Computed values

Compound  Symmetry  Case  Method  Remark  Result  lab value
HfGeO4  I41/a  +2.4% uniaxial strain along [100], other dimensions held  HSE06+BSE  -  BSE refractive index at 589 nm 2.120  -
YPbO2Cl  I4mm  on the lattice of LaPbO2Cl  DD-r2SCANH  -  calculated band gap 4.90 eV  -
LiLa2AuO2Se2  P-4m2  under biaxial strain of +2.4% in the (001) plane, other dimensions fixed  PBEsol  without LO-TO splitting  maximum zone-center phonon frequency (no LO-TO splitting) 412 1/cm  -
CaYCuAl  F-43m  -  r2SCAN+rVV10  -  atomic volume 22.9 Å3/atom  -
Pb2O3  P2_1/c  -  PBEsol  -  wavenumber of the lowest-lying optical phonon at the Brillouin zone centre (negative if imaginary) 40.84 1/cm  -
HgCd3S3Se  R3m  -  r2SCAN  -  formation enthalpy -0.66 eV atom⁻¹  -
Cs2HSeI  P21/m  -  r2SCAN  -  D_calc 3.557 g/cm³; ⟨d_NN⟩ 2.688 Å; cell parameter a 7.665 Å; b-axis length 5.628 Å; c-axis lattice parameter 10.33 Å; conventional unit cell angle β 97.94 °  -
Li2ScGaS4  I-4  -  r2SCAN+D3(BJ)-ATM  -  atomic volume 21.2 Å3/atom  -
Co2AuCu  P4/mmm  -  r2SCAN-L  -  calculated band gap 0.00 eV  -
AlB2N3  Cm  at 5 GPa  rev-vdW-DF2  -  atomic volume 8.5 Å3/atom  -
ScYO3  R-3  fixed ScInO3 cell  evGW0@PBEsol  -  calculated lowest direct band-gap energy E_dir 6.858 eV  -
MoGeAs  P3_212  -  r2SCAN  -  atomic volume 15.6 Å3/atom  -
SrAl2O4  P2_1/m  -  MS1  -  atomic volume 11.2 Å3/atom  SrAl2O4 (P21): volume 13.71 Å³/atom (diffraction)
YRuIrSi2  I-4m2  -  PET-OMat-S (machine-learned potential)  -  B_0 163 GPa  -
LaGa2Ge2  P-3m1  -  MACE-MPA-0 (machine-learned potential)  -  atomic volume 23.0 Å3/atom  -
CdBiSbF8  Cm  -  r2SCAN+D3(BJ)  doubtful; without LO-TO splitting  maximum zone-center phonon frequency (no LO-TO splitting) 547 1/cm  -
La3YIn4O12  Pm  -  r2SCAN  -  direction-averaged hole mass m_h (harmonic mean) 1.089 m0; max. Γ phonon freq. (computed cell) 612.4 1/cm; mixing enthalpy with respect to Pnma LaInO3 and Pnma YInO3 6.066 meV per atom  -
PGaO2S  P4mm  -  SevenNet-l3i5+D3(BJ) (machine-learned potential)  without LO-TO splitting  maximum zone-center phonon frequency (no LO-TO splitting) 568 1/cm  -
Pb6S3Se2Te  C2/m  -  PBEsol  -  B_0 54 GPa  -
CaHfCu2  P4/mmm  -  PBEsol  -  Debye temperature from elastic wave velocities 270.6 K  -
Rb2MgH4  I4/mmm  fixed Cs2MgH4 cell  LDA  -  calculated lowest direct band-gap energy E_dir 3.024 eV  -
Co4HfNbSi4  Cmmm  +0.8% [100] uniaxial strain  PBEsol  without LO-TO splitting  maximum zone-center phonon frequency (no LO-TO splitting) 549 1/cm  -
MgGeP2O8  C2/m  -  PBEsol  -  atomic volume 10.6 Å3/atom  -
SiGeC3  Cm  -  HSE06  -  average bond length from Si to its 2 closest atoms 1.882 Å; average bond length from Ge to its 2 closest atoms 1.944 Å  -
MgPbHg2S4  I-42m  -  LDA  -  calculated lowest direct band-gap energy E_dir 1.439 eV  -
VMoC2  R3m  -  BLYP  -  formation enthalpy -0.32 eV atom⁻¹  -
Mg2BiN  R-3m  -  r2SCAN  -  cell parameter a 3.308 Å; c-axis lattice parameter 22.27 Å; D_calc 6.412 g/cm³; ⟨d_NN⟩ 2.445 Å  -
Hf2Cu2Si2AsP  P4mm  -  PET-OMat-S (machine-learned potential)  -  B_0 130 GPa  -
Mg4NbBiN6  Cm  -  PBEsol  doubtful: two programs disagree under PBEsol  n_∞ (orientational average) 2.522  -
Ta2V2WFe  P4mm  -  r2SCAN  doubtful  calculated band gap 0.00 eV  -
In8As7Sb  P-4m2  -  GFN1-xTB (tight binding)  without LO-TO splitting  maximum zone-center phonon frequency (no LO-TO splitting) 228 1/cm  -
Nb3Ru  Pm-3n  -  WC  -  formation enthalpy -0.21 eV atom⁻¹  -